Calculated properties

Ba3Ag2Bi4 [C2/m, #12] (same cell size and shape as Ba3Ag2Sb4) was studied in optB88-vdW (remark: doubtful: a control may not isolate what it is meant to, or may not be quite as described), where its electronic density of states near the Fermi level (within about 0.2 eV) equals 0.214 states/eV per atom.
CoPt2Ni5 [I4/mmm, #139] (under uniaxial strain of -1.5% in the [001] direction) was studied in OFR2, where its electronic density of states near the Fermi level (within about 0.2 eV) equals 1.101 states/eV per atom, its electron spin polarization in an energy window around EF equals -63.63 % and its maximum local spin moment equals 1.955 μB.
TiMoCo3Pt3 [P-4m2, #115] (-2.25% biaxial strain parallel to (001)) was studied in DFT (r2SCAN), where its electronic density of states near the Fermi level (within about 0.2 eV) equals 0.642 states/eV per atom, its electron spin polarization in an energy window around EF equals -32.20 % and its maximum local spin moment equals 1.744 μB.
Within BLYP, ScRh4In3 [Pmmm] is found to have an electronic density of states near the Fermi level (within about 0.2 eV) of 0.288 states/eV per atom.
Nd2CuO4 (neodymium cuprate) [I4/mmm, #139] was studied in DFT (r2SCAN), where its electronic density of states near the Fermi level (within about 0.2 eV) equals 1.246 states/eV per atom, its electron spin polarization in an energy window around EF equals 93.50 % and its maximum local spin moment equals 2.824 μB. Experiment gives it an ordered moment of 1.3 μB (for Nd, 0.4 K, neutron diffraction).
MoCu2 [I4/mmm, #139] was studied in DFT (r2SCAN), where its electronic density of states near the Fermi level (within about 0.2 eV) equals 0.619 states/eV per atom, its average electron speed at the Fermi level equals 5.419 10⁵ m/s, its G_Hill equals 68.40 GPa, its E_VRH equals 184.1 GPa, its elastic stiffness coefficient c11 equals 295.6 GPa and its elastic stiffness coefficient c12 equals 142.6 GPa.
Within DFT-PBEsol, Nb3V [Cmcm] (-2% uniaxial strain along [001]) is found to have an electronic density of states near the Fermi level (within about 0.2 eV) of 1.489 states/eV per atom, a ΔE vs. the undeformed cell of 4.016 meV/atom and a uniaxial stress (+ tensile, − compressive) of -3.436 GPa.
Within hybrid DFT (HSE06), Cd2LuPt [Cmcm] is found to have an electronic density of states near the Fermi level (within about 0.2 eV) of 0.303 states/eV per atom.
CoPtSn8 [C222, #21] was studied in DFT-PBEsol, where its electronic density of states near the Fermi level (within about 0.2 eV) equals 0.435 states/eV per atom.
Within DFT-PBEsol, RhAs (rhodium monoarsenide) [P6_3/mmc, #194] (same cell size and shape as CoAs) is found to have an electronic density of states near the Fermi level (within about 0.2 eV) of 0.430 states/eV per atom and an average electron speed at the Fermi level of 7.548 10⁵ m/s.
Within DFT (r2SCAN), Mn3FePd4 [P2/m, #10] (+1% biaxial strain parallel to (001)) is found to have an electronic density of states near the Fermi level (within about 0.2 eV) of 0.506 states/eV per atom, an electron spin polarization in an energy window around EF of -54.05 % and a maximum local spin moment of 4.075 μB.
Sr2PtCoSi2 [P-4m2, #115] (+1.6% biaxial strain parallel to (001)) was studied in WC, where its electronic density of states near the Fermi level (within about 0.2 eV) equals 0.671 states/eV per atom.
Within DFT-PBEsol, MgLa2 [I4/mmm, #139] is found to have an electronic density of states near the Fermi level (within about 0.2 eV) of 1.190 states/eV per atom, an average electron speed at the Fermi level of 3.472 10⁵ m/s, a G_Hill of 15.93 GPa, an E_VRH of 40.81 GPa, an elastic stiffness coefficient c11 of 47.19 GPa and an elastic stiffness coefficient c12 of 23.30 GPa.
Within DFT (r2SCAN), Nb2Ti3V4 [P-3m1] (+1% biaxial strain in the (0001) plane) is found to have an electronic density of states near the Fermi level (within about 0.2 eV) of 1.145 states/eV per atom, a ΔE vs. the undeformed cell of 1.747 meV/atom and an average in-plane stress (tensile positive) of 1.727 GPa.
Fe2Co3Pt [P-3m1, #164] (under uniaxial strain of -1.2% in the [0001] direction) was studied in DFT-PBEsol, where its electronic density of states near the Fermi level (within about 0.2 eV) equals 0.924 states/eV per atom, its electron spin polarization in an energy window around EF equals -49.58 %, its maximum local spin moment equals 2.643 μB, its ΔE vs. the undeformed cell equals 2.298 meV/atom and its uniaxial stress (+ tensile, − compressive) equals -4.914 GPa.
Within hybrid DFT (HSE06), B2 NiMn [Pm-3m, #221] (ε = +2% along [001], all other strain components zero) is found to have an electronic density of states near the Fermi level (within about 0.2 eV) of 0.135 states/eV per atom, an electron spin polarization in an energy window around EF of 100 %, a maximum local spin moment of 4.089 μB, a ΔE vs. the undeformed cell of 2.673 meV/atom and a uniaxial stress (+ tensile, − compressive) of 3.601 GPa.
VRe8 [I4/mmm, #139] was studied in DFT-PBEsol, where its electronic density of states near the Fermi level (within about 0.2 eV) equals 0.964 states/eV per atom.
Within OFR2, HfRu3C [Pm-3m] (+1.6% biaxial strain in the (110) plane, other dimensions held) is found to have an electronic density of states near the Fermi level (within about 0.2 eV) of 0.303 states/eV per atom, a ΔE vs. the undeformed cell of 13.40 meV/atom and an average in-plane stress (tensile positive) of 10.00 GPa.
Within hybrid DFT (HSE06), ScPdGa [P-6m2, #187] is found to have an electronic density of states near the Fermi level (within about 0.2 eV) of 0.379 states/eV per atom and an average electron speed at the Fermi level of 6.318 10⁵ m/s.
Mg2ScAs2 [P-3m1] (-1% biaxial strain in the (10-10) plane) was studied in r2SCAN+D3(BJ), where its electronic density of states near the Fermi level (within about 0.2 eV) equals 0.434 states/eV per atom, its ΔE vs. the undeformed cell equals 1.577 meV/atom and its average in-plane stress (tensile positive) equals -1.298 GPa.
HfVS2Se2 [P-3m1, #164] was studied in DFT (LDA), where its electronic density of states near the Fermi level (within about 0.2 eV) equals 0.437 states/eV per atom, its electron spin polarization in an energy window around EF equals 3.98 % and its maximum local spin moment equals 0.486 μB.
MnNiAl2 [P4/mmm] was studied in DFT-PBEsol, where its electronic density of states near the Fermi level (within about 0.2 eV) equals 0.434 states/eV per atom, its average electron speed at the Fermi level equals 4.545 10⁵ m/s, its electron spin polarization in an energy window around EF equals -30.65 % and its maximum local spin moment equals 2.114 μB.
TaCo2Al5 [I4/mmm, #139] (under 3 GPa) was studied in r2SCAN+rVV10, where its electronic density of states near the Fermi level (within about 0.2 eV) equals 0.149 states/eV per atom.
Nb4Pt3Rh [Pmmm, #47] was studied in r2SCAN+rVV10, where its electronic density of states near the Fermi level (within about 0.2 eV) equals 0.598 states/eV per atom.